{"formula": "LaTe", "sg": "P63/mmc", "xc": "r2SCAN+rVV10", "ρ_calc [g/cc]": 6.42, "E_compound − E_competing phases [meV/atom]": 85, "cohesive energy Ec [eV atom⁻¹]": 5.12, "N(EF) [per eV per atom]": 0.63, "experimental value": "LaTe (cubic, Fm-3m): density = 6.68 g/cm³ (theoretical density)"}
{"formula": "Mg₂InSbN₄", "sg": "No. 31", "xc": "Boltzmann equation in r2SCAN", "off-diagonal fraction κOD/κL at 300 K (BTE, r2SCAN) [%]": 0.24, "max-to-min anisotropy ratio of the phonon thermal conductivity at 300 K from r²SCAN BTE calculations": 1.64, "smallest principal value of the lattice thermal conductivity tensor at 300 K from the Boltzmann transport equation with r²SCAN [W m⁻¹ K⁻¹]": 37.26, "mean ratio of phonon line width to phonon frequency at 300 K (DFT-BTE, r2SCAN) [%]": 0.42, "average κL at 300 K (BTE, r2SCAN) [W m⁻¹ K⁻¹]": 48.83}
{"formula": "SmCo9Si4", "sg": "I4/mcm", "xc": "r2SCAN", "bulk modulus [GPa]": 199}
{"formula": "PrRhGe₃(110) surface", "sg": "No. 107", "xc": "r2SCAN", "workfunction [eV]": 4.06}
{"formula": "Sc₃ReO(101̄) surface", "sg": "No. 12", "xc": "r2SCAN", "specific surface energy [J m-2]": 1.51}
{"formula": "In₄SnO₈", "sg": "No. 12", "xc": "HSE06", "heat of formation [eV atom⁻¹]": -1.57}
{"formula": "ordered CdSe₀.₅S₀.₅", "sg": "No. 122", "xc": "HSE06+D3", "average volume per atom [Å³ per atom]": 26.0}
{"formula": "wurtzite cadmium oxide", "xc": "r2SCAN", "average volume per atom [Å³ per atom]": 16.2, "experimental value": "CdO (Fm-3m): volume = 12.95 Å³/atom (diffraction)"}
{"formula": "Cu2ZnSiSe4", "sg": "Pmn21", "xc": "r2SCANh", "average volume per atom [Å³ per atom]": 21.1}
{"formula": "Ga₂GeTe", "sg": "No. 122", "xc": "an optimally tuned hybrid (PBE-based)", "SR exact-exchange weight from optimal tuning [%]": 24.0, "spread Ω of the Wannier function used in the optimal tuning [Å²]": 4.66}
{"formula": "Ca4HgSe5", "sg": "R3m", "xc": "r2SCAN", "heat of formation [eV atom⁻¹]": -1.65}
{"formula": "Co₅Ga", "sg": "No. 189", "xc": "r2SCAN, from the Fermi surface", "direction-averaged plasma frequency [eV]": 5.55}
{"formula": "Na₂Sr₃Pd", "sg": "No. 65", "xc": "anisotropic Eliashberg theory in r2SCAN", "anisotropic Eliashberg Tc with the r2SCAN functional (incl. SOC correction, if any) [K]": 0.0}
{"formula": "magnesium aluminate spinel", "xc": "r2SCAN0, of the electrons alone, at long wavelengths", "n_max − n_min": 0.000, "refractive index": 1.664, "experimental value": "refractive index = 1.72 (spinel, visible light)"}
{"formula": "AgIn₅Se₈", "sg": "No. 111", "xc": "HSE06", "calculated smallest valence-to-conduction band separation at the same k-point [eV]": 1.25, "experimental value": "band gap = 1.1 eV (polycrystal, UV-vis absorption edge)"}
{"formula": "Sc₂ZrTe₄", "sg": "No. 12", "xc": "r2SCAN+rVV10", "ρ_calc [g/cc]": 5.80, "E_compound − E_competing phases [meV/atom]": 30, "cohesive energy Ec [eV atom⁻¹]": 4.77, "N(EF) [per eV per atom]": 0.23}